| crystal | symmetry | system | measured | method | remark | result |
|---|---|---|---|---|---|---|
| orthorhombic Cd2Zn3O5 (cadmium zinc oxide) | Imm2, no. 44 | - | - | AM05 | - | volume 13.4 Å³ per atom |
| trigonal Hf5S8Se2 | P-3m1, no. 164 | - | - | PET-OMat-S+D3(BJ) (machine-learned potential) | - | volume 22.0 Å³ per atom |
| orthorhombic Ta2O5 (tantalum oxide) | Pmm2, no. 25 | - | Ta2O5 (Pmmm): volume = 12.73 Å³/atom (diffraction) | SevenNet-0 (machine-learned potential) | doubtful | volume 12.8 Å³ per atom |
| rhombohedral ZrSiC2 | R3m, no. 160 | - | - | SevenNet-l3i5 (machine-learned potential) | - | volume 13.9 Å³ per atom |
| Sc3InYN5 | I4mm | - | - | PBE | - | theoretical smallest direct gap 0.178 eV |
| rhombohedral In4NPAs2 | R3m, no. 160 | uniaxial strain ∥ [0001]: -3% | - | LDA | - | density of states within about 0.2 eV of the Fermi level 0.086 states/eV per atom; energy relative to the unstrained cell 7.299 meV/atom; uniaxial stress, positive in tension -3.256 GPa |
| tetragonal BiNbO4 (bismuth niobium oxide) | I-4m2, no. 119 | 15 GPa | BiNbO4 (P-1) at ambient pressure: volume = 13.55 Å³/atom (diffraction) | SevenNet-l3i5 (machine-learned potential) | - | volume 14.9 Å³ per atom |
| monoclinic La2LuAlO6 (lanthanum lutetium aluminum oxide) | Cm, no. 8 | - | - | PBE | - | volume 14.8 Å³ per atom |